At the PBEsol+DMFT level, MgMnCu4Zn2 (P4/mmm) (-1.5% biaxial strain in the (100) plane) shows a largest long-lived d-shell local moment in the paramagnetic state of 3.271 μB and a max. instantaneous d moment of 3.438 μB.
At the GGA-PBEsol level, Mg3Al2S6 (R3) shows a calculated VBM–CBM gap of 2.92 eV.
According to r²SCAN, HfPd6Al (Cmmm) (Cmmm order) has an E_f of -0.76 eV per atom.
At the r²SCAN level, Sc2Ga3 (Immm) shows a V/N of 18.7 A^3/atom.
According to r²SCAN, CaSc2FeSe6 (R-3) (remark: doubtful) has a max. atomic spin moment ms of 3.640 μB.
At the r²SCAN level, Mg4SiGe3P2As6 (P1) shows an a-axis lattice constant of 6.829 Å, a cell length b of 6.869 Å, a c of 8.338 Å, a density of 3.756 g/cm3, an average distance from each atom to its closest neighbor of 2.402 Å and a minimum distance from As to its nearest neighbors of 2.358 Å.
At the HSE level, Ta3WS6 (R3) (+0.8% uniaxial strain along [11-20]) shows a mean density of states in a window of roughly ±0.2 eV centred on EF of 0.413 states/eV per atom.
According to MGGAC, HfFeGe (P63/mmc) has a mean density of states in a window of roughly ±0.2 eV centred on EF of 0.899 states/eV per atom, a spin polarization near the Fermi level of -55.07 % and a max. atomic spin moment ms of 2.604 μB.
At the r²SCAN level, spinel CoFe2O4 (Fd-3m) (at 1.5 GPa) shows an a-axis lattice constant of 8.420 Å, a density of 5.221 g/cm3, an average distance from each atom to its closest neighbor of 1.977 Å, a minimum distance from Fe to its nearest neighbors of 2.032 Å, a distance from iron to the furthest atom in its first coordination sphere of 2.032 Å and a change in cell volume of -0.788 %. When CoFe2O4 (Fd-3m) at ambient pressure is measured, a = 8.389 Å (298 K, powder XRD) and the density is 5.3 g/cm³ (literature input to plate model).
At the PET-OMat-S (machine-learned potential) level, V3Nb5 (P4/mmm) shows a V/N of 16.5 A^3/atom.
At the r²SCAN+D3(BJ) level, Ga2Al4P5As (P3m1) (-3% biaxial strain in the (0001) plane) shows a calculated direct band gap of 2.469 eV.
According to GW (G0W0@r²SCAN), Rb2CdGeSe4 (I-4) has a calculated direct band gap of 3.013 eV.
According to GLLB-SC, CaTiO3 (calcium titanium oxide) (P4mm) (remark: doubtful) has a directional harmonic mean hole mass ⟨1/mh*⟩⁻¹ of 1.665 m0.
According to PET-OMAD-S (machine-learned potential), Cs2AgPbBr5Cl (I4mm) has an E_f of -1.24 eV per atom.
According to GGA-PBEsol, UNiP2 (P4/nmm) has an E_f of -0.82 eV per atom.
According to HSE, Cu2RhAl3 (P4/mmm) (on the lattice of Ru2RhAl3) has a calculated VBM–CBM gap of 0.00 eV.
At the r²SCAN level, AgMgInTe3 (Cm) shows an electron effective mass m* of 0.12 m0.
According to GGA-PBEsol, CsGeBr3 (cesium germanium tribromide) (P4/mmm) has a V/N of 33.0 A^3/atom.
According to r²SCAN+D3(BJ), C5H4N2O2 (P21/m) (at 2 GPa) (remark: without LO-TO splitting) has a maximum zone-center phonon frequency (no LO-TO splitting) of 3296 cm⁻¹.
At the r²SCAN level, BeSe (P63/mmc) (at 2 GPa) shows a directional harmonic mean hole mass ⟨1/mh*⟩⁻¹ of 0.395 m0.
According to optB88-vdW, Pd3Ag2Bi (Cmmm) has a V/N of 18.1 A^3/atom.
According to evGW@r²SCAN, Ga4Si3GeO14 (R-3m) has a calculated direct band gap of 5.024 eV and a median of the optical transition energies of 13.36 eV.
At the HSE level, Ga4AlInN6 (Cmmm) (-1.6% uniaxial strain along [001]) shows an a-axis lattice constant of 4.318 Å, a cell length b of 12.79 Å, a c of 4.217 Å, a density of 7.199 g/cm3, an average distance from each atom to its closest neighbor of 2.064 Å and a minimum distance from Ga to its nearest neighbors of 2.007 Å.
According to HSE, Ba2CaMoO6 (I4/m) has a calculated direct band gap of 3.609 eV.
At the r²SCAN level, LaYSbAs (R3m) shows a B0 of 66 GPa.
According to HSE, Nb16CuPt (Cmmm) (+0.8% biaxial strain in the (010) plane) has a calculated VBM–CBM gap of 0.00 eV.
According to HSE06+D3(BJ), ScAlSb2 (P63mc) has a calculated direct band gap of 1.202 eV.
At the r²SCAN level, Cu2PbAs2 (I-42d) shows an E_f of 0.17 eV per atom.
At the optB88-vdW level, Nb3Ru4Al (R-3m) (on the lattice of Nb3Ru4In) (remark: doubtful: the average over energy may be far from the value at the Fermi level itself, and can even change the other way) shows a mean density of states in a window of roughly ±0.2 eV centred on EF of 1.027 states/eV per atom.
At the GW (G0W0@r²SCAN) level, Bi3NbO7 (C2221) (+2.4% biaxial strain in the (010) plane) shows a calculated VBM–CBM gap of 2.88 eV.
At the PBEsol+SOC level, 2H-vanadium disulfide (remark: doubtful: it includes the strain energy of another functional's geometry) shows an energy relative to the 1T phase of -6.26 meV/atom.
At the r²SCAN level, La2FeIr4Ga3 (P-4m2) (remark: not the ground state) shows a magnetic moment of 0.38 μB/atom.